Calculated properties

At the DFT-PBE level, cubic YAuK$_{2}$Cl$_{6}$ in Fm$\bar{3}$m (lattice parameters set to K$_{2}$AuSbCl$_{6}$ values) shows a calculated smallest direct gap of 2.796 eV.

According to RPBE, CuAu-ordered AlGaN$_{2}$ in P$\bar{4}$m2 has a calculated smallest direct gap of 2.744 eV.

According to DFT-PBE, trigonal Ge$_{2}$ScGaS$_{5}$ in P3m1 (remark: doubtful: the gap is so narrow that the bands may be crossed or inverted) has a calculated smallest direct gap of 0.861 eV.

According to DFT (LDA), a sheet of Pb4S3Se has a calculated smallest direct gap of 0.851 eV.

At the r2SCAN+rVV10 level, orthorhombic Mo$_{2}$Se$_{3}$Te in Pmn2$_{1}$ shows a calculated smallest direct gap of 0.940 eV. Experimentally, Mo2Se3Te (alloy, P63/mmc) has an optical gap of 1.42 eV (1 layer, photoluminescence peak).

At the HSE06@PBE level, SrMgOS in R3m (at 4 GPa) shows a calculated smallest direct gap of 3.443 eV.

At the DFT-PBE level, rhombohedral GeSnSSe in R3m (+2% equibiaxial strain in (0001)) (remark: doubtful: the gap is so narrow that the bands may be crossed or inverted) shows a calculated smallest direct gap of 0.124 eV.

According to DFT-PBE, Ga5AlN6 in P31m has a calculated smallest direct gap of 2.398 eV.

According to GLLB-SC, tetragonal SnPbO$_{2}$ in P4mm (+2% uniaxial strain parallel to [001]) has a calculated smallest direct gap of 2.613 eV.

At the HSE06@PBE level, monoclinic AlIn$_{3}$N$_{4}$ in Cm (-1.5% equibiaxial strain in (001)) shows a calculated smallest direct gap of 1.378 eV.

At the DFT-PBEsol level, tetragonal TiAl$_{2}$SrO$_{6}$ in P4/mmm shows a calculated smallest direct gap of 0.892 eV.

At the hybrid DFT (HSE06) level, zinc-blende GaP shows a calculated smallest direct gap of 3.090 eV. Experiment gives it a smallest direct gap of 2.76 eV (E0 transition).

According to HSE06@PBE, SnS2 in Fd-3m (+1.5% biaxial strain in the (001) plane) has a calculated smallest direct gap of 1.988 eV. Measurements on unstrained SnS2 (CdI2 type (C6), P-3m1) find a smallest direct gap of 2.88 eV (direct transition, optical absorption).

At the DFT-PBE level, trigonal ZrSi$_{5}$Ge$_{6}$ in P3m1 (remark: doubtful: the gap is so narrow that the bands may be crossed or inverted) shows a calculated smallest direct gap of 0.552 eV.

At the GW (G0W0 from PBEsol) level, tetragonal Ti$_{2}$SrBaO$_{6}$ in P4/mmm shows a calculated smallest direct gap of 3.256 eV. Experiment gives Ti2SrBaO6 (alloy, Pm-3m) a smallest direct gap of 3.96 eV (film, optical transmittance).

According to PBE+D3(BJ), trigonal Al4S2SeTe in P3m1, no. 156 (-0.75% uniaxial strain along [1-100]) has a calculated smallest direct gap of 0.988 eV.

At the DFT (LDA) level, InGa3P2As2 in Amm2 shows a calculated smallest direct gap of 0.531 eV.

At the GW (G0W0 from PBE) level, orthorhombic TiBaO$_{3}$ in Amm2 (+2% equibiaxial strain in (001)) shows a calculated smallest direct gap of 3.973 eV. As measured, unstrained TiBaO3 (tetragonal, P4mm) has a smallest direct gap of 3.13 eV (single crystal, 298 K, from k^2 extrapolation, optical absorption edge).

According to PBE0, trigonal Sc$_{2}$AlN$_{3}$ in P$\bar{3}$m1 has a calculated smallest direct gap of 3.796 eV.

According to HSE06@PBE, chalcopyrite AgAlS2 in I-42d has a calculated smallest direct gap of 3.042 eV. Experiment gives AgAlS2 (I-42d) a band gap of 3.19 eV (single crystal, 300 K, thermoreflectance).

According to HSE06@PBE, Si3C5 in P-43m has a calculated smallest direct gap of 2.343 eV.

According to PBE+D3, rhombohedral GaIn$_{3}$O$_{6}$ in R3 has a calculated smallest direct gap of 1.548 eV.

According to DFT (LDA), zinc-blende CdS in F$\bar{4}$3m (under 6 GPa pressure) has a calculated smallest direct gap of 1.079 eV. Measurements on CdS (sphalerite, F-43m) at ambient pressure find a band gap of 2.42 eV (298 K).

According to mBJ, tetragonal HfAl$_{2}$BaO$_{6}$ in I$\bar{4}$2m has a calculated smallest direct gap of 4.848 eV.